Simulation summary

wurtzite ZnO; AM05; isotropic shear modulus 42.4 GPa; E_iso 115 GPa; ν_iso 0.363; C11 201 GPa; C12 118 GPa; C13 103 GPa; vs experiment: shear modulus 47 GPa, Young's modulus 123.6 GPa (single crystal, 298 K), Poisson's ratio 0.351 (ceramic, 298 K, 0.5% porosity), C11 209.7 GPa (single crystal, 300 K), C12 121.1 GPa (single crystal, 300 K), C13 105.1 GPa (single crystal)
1T-VCl₂; r2SCAN meta-GGA; a-axis length 3.571 Å; unit-cell edge length c 6.099 Å; vs experiment: a = 3.601, c = 5.835 Å (CdI2 type)
1T-SnSe₂; BEEF-vdW, with its ensemble's spread; ΔH_f -0.3 eV atom⁻¹; vs experiment: formation enthalpy -124.7 kJ/mol (298 K)
C15 CaAl₂; rVV10; a-axis length 7.974 Å; vs experiment: a = 8.02 Å (C15 Laves)
sylvanite AgAuTe₄; HSE06 hybrid DFT; calculated smallest direct band-gap energy E_g,dir 0.87 eV
alpha-Mn₃O₄; BLYP (remark: the highest polar mode's); TO phonon wavenumber at the Brillouin zone centre 549 1/cm
La₁₀OSe₁₄ (I4₁/acd); r2SCAN0; calculated smallest direct band-gap energy E_g,dir 3.26 eV
LiZnN (F4̄3m); PBE+D3; a-axis length 4.847 Å; vs experiment: a = 4.877 Å (C1_b, ordered)
B₆P (R3̄m), r²SCAN-relaxed geometry; HSE06 hybrid DFT; calculated E_gap 3.2 eV; vs experiment: band gap 3.4 eV (rhombohedral, 298 K, indirect)
BiCdO₂Cl (P2₁/m); B3LYP (remark: it relaxed far from the starting structure); calculated smallest direct band-gap energy E_g,dir 4.41 eV
scheelite-type HfGeO₄; optB86b-vdW; bulk elastic modulus 229 GPa; vs experiment: bulk modulus 242 GPa
braunite (Mn₇SiO₁₂); HSE06+D3 (remark: D3 may have made this false); net spin moment 1.4 μB per atom